DFT (PBEsol) predicts that Ag3Cu2NiSn2 (space group R3m, no. 160) (P = 12 GPa) has a density of states within about 0.2 eV of the Fermi energy of 0.298 states/eV per atom.
MACE-MPA-0 (machine-learned potential) predicts that Cd2Cu3Ni3 (space group Pmmm, no. 47) has a modulus of rigidity (Hill average) of 52.00 GPa, a Young's modulus (Voigt–Reuss–Hill average) of 137.1 GPa, a polycrystalline Poisson's ratio ν (Hill average) of 0.318, a polycrystalline longitudinal elastic wave velocity v_l of 4.635 km s⁻¹, a polycrystalline transverse sound velocity of 2.394 km s⁻¹ and a Debye temperature Θ_D from the average sound velocity of 334.8 K.
PET-OMat-S (machine-learned potential) predicts that PtInPb (space group P4/nmm) has a C44 of 15.15 GPa, a polycrystalline Poisson's ratio ν (Hill average) of 0.378, a polycrystalline longitudinal elastic wave velocity v_l of 2.873 km s⁻¹, a polycrystalline transverse sound velocity of 1.272 km s⁻¹ and a Debye temperature Θ_D from the average sound velocity of 147.0 K.
hybrid DFT (HSE06) gives CuGaO6Si2 (space group R3, no. 146) (P = 5 GPa) an electron effective mass of 0.38 m_0.
DFT (PBEsol) gives CGe8Si (space group R3m, no. 160) a mean atomic volume of 20 Å³ per atom.
DFT (r2SCAN) gives CoMn2NbO6 (space group P1, no. 1) a polycrystalline transverse sound velocity of 3.155 km s⁻¹ and a Debye temperature Θ_D from the average sound velocity of 475.6 K.
vdW-DF3-opt2 gives ordered Mg0.5Zn0.5S (space group P-4m2, no. 115) ((001) plane strained biaxially by +1.5%, remaining dimensions unchanged) a minimum optical phonon frequency ω_min at the Γ point (imaginary modes negative) of 105.8 1/cm.
DFT (PBEsol) predicts that AlCoFe (space group P6_3/mmc, no. 194) has a formation energy per atom of -0.2 eV atom⁻¹.
DFT (PBEsol) predicts that F6SbTl3 (space group R3, no. 146) has a mean atomic volume of 20 Å³ per atom.
MACE-MPA-0 (machine-learned potential) gives Co3Ru3TiW (space group P-4m2, no. 115) a C44 of 141.0 GPa, a polycrystalline Poisson's ratio ν (Hill average) of 0.308, a polycrystalline longitudinal elastic wave velocity v_l of 5.948 km s⁻¹, a polycrystalline transverse sound velocity of 3.134 km s⁻¹ and a Debye temperature Θ_D from the average sound velocity of 442.3 K.
DFT (PBEsol) gives AuBGeS4 (space group I-4) a static ε_r of 13.
DFT (r2SCAN) gives Co9Hf2Ta (space group R-3m, no. 166) (biaxially strained by +1.5% in the (0001) plane) a strain along the (0001) plane normal of -1.120 %.
rMS-RPBEl gives Co7Fe (space group P4/mmm, no. 123) a total magnetic moment per atom of 1.9 Bohr magnetons per atom.
PET-OMat-S+D3(BJ) (machine-learned potential) gives Be3Cd4S6Se (space group R3m, no. 160) a formation energy per atom of -0.7 eV atom⁻¹.
optB88-vdW gives Co4IrTa (space group F-43m, no. 216) a mean atomic volume of 12 Å³ per atom.
hybrid DFT (HSE06) predicts that Li4SiGeS6 (space group Cm) (+3% biaxial strain in the (001) plane) has a longest S–X distance (X = first-shell neighbor) of 2.637 Å and a strain along the (001) plane normal of -1.689 %.
SevenNet-0 (machine-learned potential) predicts that U2Fe3Al (space group P63/mmc) (remark: doubtful: it relaxed to a cell whose proportions differ from the given one's by over 8%) has a C44 of 13.31 GPa, a polycrystalline Poisson's ratio ν (Hill average) of 0.401, a polycrystalline longitudinal elastic wave velocity v_l of 3.096 km s⁻¹, a polycrystalline transverse sound velocity of 1.260 km s⁻¹ and a Debye temperature Θ_D from the average sound velocity of 170.9 K.
DFT (r2SCAN) predicts that La2MoO6 (space group I-42m, no. 121) (P = 6 GPa) has a lattice parameter a of 4.190 Å, a c lattice constant of 16.11 Å, a density ρ of 5.514 g/cc, a mean NN distance of 2.037 Å, a shortest bond length from O to its first coordination sphere of 1.760 Å and a longest O–X distance (X = first-shell neighbor) of 2.384 Å. Measurements on La2MoO6 (I-42m) at ambient pressure find a = 4.089, c = 15.99 Å (diffraction).
HSE06+D3 gives C6H14S5 (space group C2, no. 5) (P = 3 GPa) a theoretical energy band gap of 4.8 eV.
HSE12s+SOC gives CuGaY (space group C2/m, no. 12) (constrained to the YAgGa lattice) a density of states within about 0.2 eV of the Fermi energy of 0.468 states/eV per atom.
DFT (PBEsol) predicts that C2RuSc (space group P4/nmm, no. 129) has a formation energy per atom of -0.1 eV atom⁻¹.
DFT (r2SCAN) predicts that Cr2Ir5Ni (space group I4/mmm, no. 139) has a formation energy per atom of -0.2 eV atom⁻¹.
DFT (PBEsol) predicts that AlCo3Pt (space group Imm2, no. 44) (constrained to the PtCu3Al lattice) has a polycrystalline longitudinal elastic wave velocity v_l of 4.956 km s⁻¹, a polycrystalline transverse sound velocity of 2.599 km s⁻¹ and a Debye temperature Θ_D from the average sound velocity of 371.8 K.
DFT (PBEsol) predicts that layered CrLiO2 (space group R-3m, no. 166) (antiferromagnetic order between adjacent (11-20) planes) has a density ρ of 4.452 g/cc and a mean NN distance of 2.002 Å.
DFT (r2SCAN) gives Mn5Ta4V (space group P4/mmm, no. 123) (biaxially strained by -1% in the (001) plane) a mean atomic volume of 13 Å³ per atom.
DFT (LDA) predicts that FeGeMn (space group Pmmn, no. 59) (P = 8 GPa) has a total magnetic moment per atom of 1.5 Bohr magnetons per atom.
hybrid DFT (HSE06) gives NaBaHgSb (space group F-43m) a polycrystalline Poisson's ratio ν (Hill average) of 0.320, a polycrystalline longitudinal elastic wave velocity v_l of 2.575 km s⁻¹, a polycrystalline transverse sound velocity of 1.324 km s⁻¹ and a Debye temperature Θ_D from the average sound velocity of 137.9 K.
PET-OMAD-S (machine-learned potential) gives As5B2In3 (space group Imm2, no. 44) (remark: without LO-TO splitting) a highest Γ-point phonon frequency of 588 1/cm.
DFT (r2SCAN) predicts that BaCu3O4 (space group Cmmm) (+2.25% uniaxial strain along [001], other dimensions held) (remark: doubtful) has a maximum local spin moment of 0.000 μ_B and an E_strain of 42.63 meV atom⁻¹.
MACE-MPA-0 (machine-learned potential) predicts that Ba2HfO4 (space group I4/mmm, no. 139) (biaxially strained by +1% in the (110) plane) has a mean atomic volume of 17 Å³ per atom.
DFT (PBEsol) gives Au2CuSn4 (space group C2/m) (at 0.5 GPa) a mean atomic volume of 22 Å³ per atom.
PET-OMat-S (machine-learned potential) predicts that AlCu2GaSe4 (space group Aem2, no. 39) (biaxially strained by +2.4% in the (001) plane) has a mean atomic volume of 23 Å³ per atom.